{"compound": "iron selenide (FeSe)", "system": "substitutional arsenic impurity at the selenium site in a sheet, 12.5% As substitution", "method": "r2SCAN meta-GGA", "remark": "doubtful", "WF [eV]": 4.59}
{"compound": "Co3Ni2Si10", "space_group": "C2/m", "system": "neutral Si vacancy (site 2 of 5), 45-atom cell", "method": "r2SCAN meta-GGA", "average outward breathing displacement of the defect's nearest neighbours [Å]": -0.016, "largest host-atom relaxation distance [Å]": 0.112}
{"compound": "Ni", "space_group": "Fm-3m", "system": "(111) surface, 4.0 Å film", "method": "GGA-PBE", "remark": "doubtful: it includes the strain energy of another functional's geometry", "surface energy per unit area [J m⁻²]": 2.19, "observed": "Ni (Fm-3m): mean surface energy = 1.82 J/m²"}
{"compound": "(11-20)-oriented wurtzite beryllium telluride surface", "system": "8.0 Å thick film", "method": "GGA-PBEsol", "ionization potential [eV]": 5.58}
{"compound": "Zr2HfCN2", "space_group": "P3m1", "system": "substitutional hydrogen impurity at the nitrogen site (next to 3 Hf and 3 Zr), 1/8 substitution", "method": "AM05", "density of states within about 0.4 eV of the Fermi energy [states/eV per atom]": 0.290}
{"compound": "(111)-oriented α′-InAg3 surface", "system": "4.9 Å thick film", "method": "GGA-PBE", "average nearest-neighbor distance [Å]": 2.991, "geometric slab thickness excluding atomic radii [Å]": 2.848, "minimum nearest-neighbour distance [Å]": 2.987}
{"compound": "Ga2AlIn2Y3N8", "space_group": "Cm", "method": "GGA-PBE", "remark": "doubtful: it includes the strain energy of another functional's geometry", "formation energy per atom [eV/atom]": -0.59}
{"compound": "BaZrAl4Ge4", "space_group": "P2/m", "method": "r2SCAN meta-GGA", "calculated bandgap [eV]": 0.00}
{"compound": "(11-20)-oriented ordered In0.5Ga0.5P surface", "space_group": "P3m1", "system": "8.0 Å thick film", "method": "HSE06 hybrid DFT", "electron affinity [eV]": 3.42}
{"compound": "LaCo3NiZn", "space_group": "P-6m2", "method": "SCAN", "density of states within about 0.4 eV of the Fermi energy [states/eV per atom]": 0.626, "spin polarization near the Fermi level [%]": -36.50, "max. atomic spin moment m_s [Bohr magnetons]": 1.550}
{"compound": "Cd3Zn2S5", "space_group": "Cm", "system": "(010) surface, 8.1 Å film", "method": "r²SCAN+D3(BJ)", "ionization potential [eV]": 6.30}
{"compound": "Ti8Mn4BeOs3", "space_group": "Pm-3m", "method": "GGA-PBE", "formation energy per atom [eV/atom]": -0.41}
{"compound": "Ta8C5", "space_group": "R-3m", "system": "neutral tantalum-site vacancy (3-fold site), 26-atom supercell", "method": "r2SCAN meta-GGA", "average outward breathing displacement of the defect's nearest neighbours [Å]": 0.025, "largest host-atom relaxation distance [Å]": 0.091}
{"compound": "(11-20)-oriented BiSb3 surface", "space_group": "R3m", "system": "6.6 Å thick film", "method": "GGA-PBE", "remark": "doubtful: it includes the strain energy of another functional's geometry", "surface energy per unit area [J m⁻²]": 0.45}
{"compound": "(100)-oriented ordered MgS0.6Te0.4 surface", "space_group": "I-4m2", "system": "8.6 Å thick film", "method": "HSE06 hybrid DFT", "ionization potential [eV]": 5.99}
{"compound": "(10-10)-oriented W2TaN3 surface", "space_group": "P-62m", "system": "8.6 Å thick film", "method": "GGA-PBE", "WF [eV]": 4.65}
{"compound": "ScBi2FeO6", "space_group": "R3", "method": "CHGNet 0.3.0 (machine-learned potential)", "remark": "not the ground state", "average volume per atom [Å³ per atom]": 13.4}
{"compound": "(10-10)-oriented Nb2N3 surface", "space_group": "P-3m1", "system": "5.2 Å thick film", "method": "r2SCAN meta-GGA", "WF [eV]": 3.85}
{"compound": "Nb2BP", "space_group": "P63/mmc", "method": "GGA-PBE", "density of states within about 0.2 eV of the Fermi energy [states/eV per atom]": 0.294, "arithmetic mean of the Voigt and Reuss shear moduli [GPa]": 139.5, "Hill Young's modulus E_H [GPa]": 342.0, "elastic stiffness c11 [GPa]": 336.0, "elastic stiffness c12 [GPa]": 119.8, "elastic stiffness c13 [GPa]": 144.1}
{"compound": "strontium titanate (SrTiO3)", "space_group": "R3m", "method": "GGA-PBEsol", "average volume per atom [Å³ per atom]": 11.9, "observed": "SrTiO3 (Pm-3m): volume = 11.91 Å³/atom (diffraction)"}
{"compound": "ordered Zr0.5Ti0.5Si", "space_group": "Pmn21", "method": "GGA-PBE", "remark": "doubtful: it includes the strain energy of another functional's geometry", "formation energy per atom [eV/atom]": -0.85}
{"compound": "(11-20)-oriented GaInPSb surface", "space_group": "R3m", "system": "8.4 Å thick film", "method": "PW91", "ionization potential [eV]": 4.71}
{"compound": "YN", "system": "(001) film, about 15 Å thick, with La for the outermost Y", "method": "SCAN", "electron affinity [eV]": 1.48}
{"compound": "AgMn3N", "space_group": "C222", "system": "substitutional magnesium impurity at the manganese site (site 2 of 2), 1/18 substitution", "method": "GGA-PBEsol", "density of states within about 0.4 eV of the Fermi energy [states/eV per atom]": 0.852, "spin polarization near the Fermi level [%]": -6.86, "total magnetization of the cell [Bohr magnetons]": 0.324, "max. atomic spin moment m_s [Bohr magnetons]": 2.508}
{"compound": "(010)-oriented calcium carbide-II surface", "system": "4.1 Å thick film", "method": "GGA-PBEsol", "surface energy per unit area [J m⁻²]": 0.84}
{"compound": "NbMo2VO8", "space_group": "Pmmm", "method": "GGA-PBE", "remark": "doubtful", "density of states within about 0.4 eV of the Fermi energy [states/eV per atom]": 0.602}
{"compound": "BiSbSeTe2", "space_group": "Pm", "system": "substitutional arsenic impurity at the tellurium site (site 4 of 4), 25% As substitution", "method": "r²SCAN+D3(BJ)", "lattice parameter a [Å]": 7.302, "cell length b [Å]": 4.171, "lattice parameter c [Å]": 10.10, "average bond length at the dopant site (6 nearest neighbors) [Å]": 2.967, "volumetric strain based on volume per atom [%]": -7.693}
{"compound": "Ta2ZrC3", "space_group": "Immm", "method": "AM05", "density of states within about 0.2 eV of the Fermi energy [states/eV per atom]": 0.291}
{"compound": "InAlGa2O6", "space_group": "R3", "method": "GGA-PBE", "bulk elastic modulus [GPa]": 185}
{"compound": "W5Au3", "space_group": "Im-3m", "method": "WC", "density of states within about 0.4 eV of the Fermi energy [states/eV per atom]": 1.028}
{"compound": "TaZrSi2", "space_group": "R-3m", "system": "neutral silicon-site vacancy, 28-atom supercell, referenced to the pure elements", "method": "r2SCAN meta-GGA", "ΔE_f [eV]": 1.61}
{"compound": "ZnMg2O3", "space_group": "P-3m1", "system": "substitutional nitrogen impurity at the oxygen site (next to 6 Mg), 1/27 substitution", "method": "GGA-PBE", "lattice parameter a [Å]": 3.041, "lattice parameter c [Å]": 7.376, "average bond length at the dopant site (6 nearest neighbors) [Å]": 2.157, "volumetric strain based on volume per atom [%]": 0.492}